Formula; Space group; Case; Method; Remark; V/N [Å³/atom]; experiment
SnS2; R-3m; -0.8% biaxial strain in the (0001) plane; HSE06+D3(BJ); -; 21.6; -
Hf4RhAu; P4/mmm; -; MS0; -; 19.0; -
Be2SnGeAs4; I-4; -; WC; -; 20.9; -
CdSe; Fm-3m; +2% biaxial strain in the (001) plane; optB86b-vdW; -; 23.7; unstrained CdSe (P63mc): volume 28.05 Å³/atom (diffraction)
K2NaH2F; Cm; -; DFT-r2SCAN; -; 18.4; -
CaMg4Ge3; P4/mmm; -; DFT-r2SCAN; -; 21.8; -
Ca4SeTe3; Cmmm; -; PET-OMAD-S (machine-learned potential); -; 29.6; -
Y3GaO6; Cmc21; at 12 GPa; DFT-PBEsol; -; 12.2; -
Pd2AuZn3; P4/mmm; +0.5% biaxial strain in the (001) plane; DFT-PBEsol; -; 14.3; -
TiNiSi2; P4/nmm; -; DFT-PBEsol; -; 13.0; -
Ag2MgGeTe4; I-4; -; DFT-r2SCAN; -; 32.0; -
AgIr7; P4/mmm; -; r²SCAN+SOC; -; 14.6; -
germanium carbide; P-6m2; -1% biaxial strain in the (0001) plane; DFT-PBEsol; -; 11.9; -
Mg2Al3In3; C222; -; DFT-HSE06; -; 21.1; -
TiSiC2; P-4m2; -0.5% uniaxial strain along [110]; DFT-PBEsol; -; 11.6; -
SnSi3; Cmcm; -; SG4; -; 22.8; -
Ca6HfO8; Fm-3m; -; DFT-r2SCAN; -; 14.4; -
RuRh3Al4; Pmmm; -; DFT-HSE06; -; 13.0; -
Si4GeSn3; P2; -1.2% uniaxial strain along [001]; HSE12s; -; 25.3; -
PtZn2Cu4; I4/mmm; -; DFT-PBEsol; -; 13.7; -
CuHg2AlS4; I-4; -; rev-vdW-DF2; -; 22.3; -
TiMoSe2Te2; P-6m2; -; r²SCAN+rVV10; -; 23.9; -
Au4Ge4Bi3Sb; P3m1; -; DFT-r2SCAN; -; 23.1; -
Ta2PtGa3; R-3m; -; HISS; -; 15.3; -
Zr5GeTa2C2; I4/mmm; -; r²SCAN+SOC; -; 18.0; -
GaAlB2Sb4; Amm2; -; DFT-HSE06; -; 23.2; -
ZrNiCu4; F-43m; -; AM05; -; 12.8; -
Ti2Rh; Fd-3m; -; DFT-r2SCAN; -; 15.1; -
beryllium telluride; P42/mnm; -; r²SCAN+D3(BJ); -; 23.3; -
MgZn3S3Te; P3m1; -; PET-OMAD-S+D3(BJ) (machine-learned potential); -; 21.3; -
Mo2CrS2Se4; P3m1; -3% biaxial strain in the (0001) plane; rVV10; "not the ground state; doubtful"; 19.4; -
CaMg5As4; P-3m1; -1.5% biaxial strain in the (10-10) plane; HSE12; -; 21.8; -